SSb3ScTe5 [R3m] by r²SCAN+rVV10 => volume 30.3 Å^3/atom
orthorhombic copper germanium selenide, ε_biax = +1% in the (001) plane by BEEF-vdW => volume 23.2 Å^3/atom [measured: unstrained Cu2GeSe3 (Cc): volume 21.48 Å³/atom (293 K, diffraction)]
HfTiMo6 [Cmmm] by SOGGA => volume 15.7 Å^3/atom
Ca-Ir-Ru-Sn compound CaIrRuSn2 [I-4m2] by vdW-DF3-opt1 => volume 21.4 Å^3/atom
Sc2InGaN4 (scandium indium gallium nitride) [R3m], uniaxial strain ε = +2.4% along [0001] by SCAN+rVV10 => volume 11.3 Å^3/atom
Sr2CaS3 (strontium calcium sulfide) [P-3m1] by r²SCAN => volume 26.0 Å^3/atom
Ca2IP [P-3m1] by GGA-PBEsol => volume 29.5 Å^3/atom [measured: Ca2IP (R-3m): volume 29.75 Å³/atom (diffraction)]
Nb4MoAl [P4/mmm] by PET-MAD-S 1.6 (machine-learned potential) => volume 17.4 Å^3/atom
MoVW2 [F-43m] by DFT-LDA => volume 14.6 Å^3/atom
Rh-Ni compound Rh2Ni3 [Immm], ε_biax = -0.5% in the (100) plane by HSE03 => volume 12.5 Å^3/atom
MgLa2VO6 (magnesium lanthanum vanadium oxide) [R-3] by HSE => volume 11.8 Å^3/atom
AsCa2SbZn [Cmc21] by GGA-PBEsol => volume 25.2 Å^3/atom
B3P2Sb [Imm2] by PET-OMat-S (machine-learned potential) => volume 13.6 Å^3/atom
Al3BP4 [Pmm2] by GGA-PBEsol => volume 18.0 Å^3/atom
Y2ScInN4 (yttrium scandium indium nitride) [P4/mmm], ε_biax = -1.5% in the (001) plane by PET-MAD-S 1.6 (machine-learned potential) => volume 13.1 Å^3/atom
Cu2ScAlSe4 (copper scandium aluminum selenide) [I-42m] by Hartree-Fock => volume 26.3 Å^3/atom